BiGaPSb (Pmm2); DFT-PBEsol; formation energy: 0.10 eV/atom
SiO2 (P6222); hybrid DFT (HSE06); calculated minimum direct band gap: 7.624 eV [experiment: SiO2 (P42/mnm): optical gap 8.75 eV (single crystal, 290 K, optical absorption threshold)]
cubic cesium tribromogermanate; DFT (r2SCAN); electron effective mass: 0.12 m₀
MoWCr2N2 (P4mm); DFT (r2SCAN); electronic density of states near the Fermi level (within about 0.2 eV): 0.442 states/eV per atom
RuCoNi2Si8 (P2/m), +2.4% biaxial strain parallel to (001); DFT-PBE; electronic density of states near the Fermi level (within about 0.4 eV): 0.309 states/eV per atom; strain-induced change in total energy: 11.71 meV atom⁻¹; mean in-plane stress (negative in compression): 5.632 GPa
tin antimonide (Pmna), (001) in-plane biaxial strain of -3%, no out-of-plane cell relaxation; DFT-PBEsol; average distance from each atom to its closest neighbor: 2.969 Å; shortest Sn nearest-neighbour distance: 2.945 Å; d_max from Sn to its first coordination shell: 3.131 Å
CoNi4Si10 (R-3m); SevenNet-0 (machine-learned potential) (remark: without LO-TO splitting); highest-frequency Γ mode without LO–TO splitting: 353 cm-1
ZrTi3Si4 (P21/m); TPSS (remark: doubtful: the average over energy may be far from the value at the Fermi level itself, and can even change the other way); electronic density of states near the Fermi level (within about 0.4 eV): 0.387 states/eV per atom
Sn2CdS3 (P-3m1), lattice fixed to that of Sn2GeS3; DFT-PBE; calculated minimum direct band gap: 0.274 eV
GaAl3PSb2As (Pm); hybrid DFT (HSE06); calculated minimum direct band gap: 1.417 eV
LiLaAg2 (P4/mmm); DFT-PBEsol; bulk modulus K: 48 GPa
ScCu4In3O8 (C2/m), +1.6% biaxial strain in the (001) plane, other dimensions held; DFT-PBE; average distance from each atom to its closest neighbor: 1.966 Å; shortest Sc nearest-neighbour distance: 2.156 Å; d_max from Sc to its first coordination shell: 2.177 Å
In2B2AsSb3 (Pmm2); PET-OMat-S (machine-learned potential) (remark: doubtful: it relaxed to a cell whose proportions differ from the given one's by over 8%); formation energy: 0.34 eV/atom
Sr2CaTi3O9 (Cmmm); DFT (LDA); mean atomic volume: 11.4 A^3/atom
C54 TiSi2 (Fddd), -0.8% biaxial strain in the (010) plane; PET-MAD-S 1.6 (machine-learned potential); strain-induced change in total energy: 2.261 meV atom⁻¹; mean in-plane stress (negative in compression): -3.383 GPa
SiGe (R-3m); GFN1-xTB (tight binding); mean atomic volume: 23.2 A^3/atom